DFT results

* monoclinic ordered GeS$_{0.5}$Te$_{0.5}$ (Cm), +2.4% uniaxial strain along [100]: PBEsol (remark: doubtful) harmonic mean of the directional hole effective masses 0.099 m₀
* ZnSiO3 (C2/m), +2% uniaxial strain along [010]: PBEsol calculated E$_{gap}$ 2.6 eV
* Li2Ge2O5 (Ccc2): PBE V/N 13 Å3/atom
* SrHfO3 (Cmcm): PBE m$_{e}$* 0.58 m₀
* orthorhombic CoNi$_{3}$ intermetallic (Cmmm), +1% biaxial strain in the (001) plane: vdW-DF-cx net spin moment 0.9 μB per atom; vs measured: unstrained Co0.25Ni0.75 (alloy, Fm-3m): saturation moment per atom = 0.89 μB
* CMoN2Ta2 (No. 187): WC DOS within ~0.2 eV of E$_{F}$ 0.316 states/eV per atom
* tetragonal ordered Ga$_{0.875}$Al$_{0.125}$P (P$\bar{4}$m2): PBEsol V/N 20 Å3/atom
* tetragonal ordered Hf$_{0.5}$Zr$_{0.5}$O$_{2}$ (P$\bar{4}$m2), at 20 GPa: rSCAN calculated E$_{gap}$ 4.7 eV
* orthorhombic GdCu$_{3}$In$_{3}$ intermetallic (Pmmn): PBE+U net spin moment 0.0 μB per atom
* orthorhombic vanadium manganese oxide (VMnO$_{4}$) (Cmmm): PBEsol net spin moment 0.5 μB per atom
* ordered Sn$_{0.75}$Ge$_{0.25}$S$_{2}$, two-dimensional structure: PBE calculated lowest direct bandgap 1.223 eV
* tetragonal copper oxide (CuO) (P4$_{2}$/mmc), -1% uniaxial strain along [100]: PBE c 5.175 angstrom, density 5.903 g/cm3, average nearest-neighbor distance ⟨d$_{NN}$⟩ 1.956 angstrom, min. O–1NN distance 1.954 angstrom, largest O–ligand distance in the first coordination shell 1.963 angstrom, average transverse strain 0.252 %; vs measured: unstrained CuO (monoclinic, C2/c): density = 6.4 g/cm³ (298 K)
* monoclinic Ga$_{2}$S$_{3}$: PBE+D3(BJ) V/N 21 Å3/atom; vs measured: volume = 21.34 Å³/atom (294 K, diffraction)
* monoclinic ordered In$_{0.5}$Al$_{0.5}$N (Cm), on the lattice of GaAlN2: PBEsol average nearest-neighbor distance ⟨d$_{NN}$⟩ 1.862 angstrom, In-site bond length averaged over the 4 nearest neighbours 2.031 angstrom
* AlBAs2 (R3m): LDA Debye characteristic temperature from elastic data 474.4 K
* cubic hafnium cobalt iridium antimonide (Hf$_{4}$CoIr$_{3}$Sb$_{4}$) (P$\bar{4}$3m), -1.5% uniaxial strain along [111]: r2SCAN m$_{e}$* 1.72 m₀
* GeSb2S4, sheet: rev-vdW-DF2 (remark: doubtful) E$_{vac}$ − E$_{VBM}$ 6.2 eV
* trigonal KFeGeO$_{4}$ (P31c): PBE+U net spin moment 0.0 μB per atom
* 2H-WSe2 (P63/mmc), -2.4% biaxial strain in the (0001) plane: GFN1-xTB (tight binding) V/N 18 Å3/atom; vs measured: unstrained WSe2 (P63/mmc): volume = 20.26 Å³/atom (diffraction)
* BaCa2PbO (P4/mmm), +0.5% biaxial strain in the (100) plane: SevenNet-0 (machine-learned potential) (remark: without LO-TO splitting) ω$_{max}$(Γ) 255 cm⁻¹
* InAlGa2N3P (Pm), biaxial ε∥ = -1%, (001) plane: PBE V/N 14 Å3/atom
* monoclinic Ti$_{3}$GeO$_{8}$ (Cm), -1.5% biaxial strain in the (100) plane: GFN1-xTB (tight binding) (remark: doubtful: it relaxed to a cell whose proportions differ from the given one's by over 8%) m$_{e}$* 1.52 m₀
* rhombohedral ordered In$_{0.5}$Ga$_{0.5}$AlO$_{3}$ (R3): SevenNet-l3i5 (machine-learned potential) (remark: without LO-TO splitting) ω$_{max}$(Γ) 677 cm⁻¹
* SnGeSi2O8 (Cmmm): HSE06@PBE calculated lowest direct bandgap 4.464 eV
* Ru2RhNi (Pmmm): PBEsol formation energy from the elements 0.1 eV per atom
* monoclinic lithium silver aluminum oxide (Li$_{2}$AgAl$_{3}$O$_{6}$) (C2/m): PBE formation energy from the elements -2.3 eV per atom
* orthorhombic lead tin titanium oxide (Pb$_{3}$SnTi$_{2}$O$_{9}$) (Cmmm): LDA harmonic mean of the directional hole effective masses 0.472 m₀
* InGaNSb (Pmm2): PBEsol lowest zone-center optical phonon frequency (negative if imaginary) 71.20 cm⁻¹
* rhombohedral manganese iridium mercury germanide (Mn$_{2}$Ir$_{4}$HgGe) (R$\bar{3}$m): LDA net spin moment 1.0 μB per atom
* tetragonal Nd$_{2}$SbO$_{2}$ (I4/mmm), +1% biaxial strain in the (110) plane: PBE (remark: doubtful) DOS within ~0.2 eV of E$_{F}$ 1.872 states/eV per atom
* RbSn2N3O12 (R-3): MACE-MPA-0 (machine-learned potential) VRH shear modulus G 49.46 GPa, polycrystalline Young's modulus (Hill) 123.1 GPa, C$_{11}$ 131.5 GPa, C$_{12}$ 41.71 GPa, C$_{13}$ 53.90 GPa, C$_{33}$ 168.5 GPa
* hexagonal tantalum vanadium nitride (TaVN$_{2}$) (P$\bar{6}$), +2% biaxial strain in the (0001) plane, other dimensions held: vdW-DF-cx DOS within ~0.4 eV of E$_{F}$ 0.244 states/eV per atom